crystal  symmetry  system  theory  result  experiment
TlLaS2  R-3m  at the lattice parameters of LaTlSe2  MACE-MPA-0 (machine-learned potential)  elastic constant C44 8.44 GPa; Poisson's ratio (Hill average) 0.265; longitudinal speed of sound in a polycrystal 2.954 km/s; transverse speed of sound in a polycrystal 1.670 km/s; elastic Debye temperature 172.3 K  -
SnPd2  P63/mmc  -  PET-OMat-S (machine-learned potential)  volume 17 Å³ per atom  -
molybdenum diphosphide  C2/m  +1.2% uniaxial deformation along [001]  r2SCAN+SOC  density of states within about 0.2 eV of the Fermi level 0.205 states/eV per atom; energy relative to the unstrained cell 1.987 meV/atom; uniaxial stress, positive in tension 3.905 GPa  -
WAs  Pnma  -  rev-vdW-DF2  reflectance at 589 nm 51.64 %; refractive index at 589 nm 3.527; extinction coefficient at 589 nm 2.946; refractive index at 193 nm 2.305; extinction coefficient at 193 nm 3.027  -
FeCoNi14  Amm2  -  EAM (force field)  lowest optical phonon at the zone centre (negative if imaginary) 92.84 cm⁻¹  -
iron trigallide  P42/mnm  -1.5% uniaxial deformation along [100]  MACE-MPA-0+D3(BJ) (machine-learned potential)  energy relative to the unstrained cell 1.424 meV/atom; uniaxial stress, positive in tension -1.960 GPa  -
CuAuSe  Cmcm  -  MACE-MPA-0 (machine-learned potential)  volume 21 Å³ per atom  -
sodium oxide  Fd-3m  -1% (111) biaxial strain  PET-OMAD-S+D3(BJ) (machine-learned potential)  volume 40 Å³ per atom  unstrained Na2O (Fm-3m): volume = 14.25 Å³/atom (diffraction)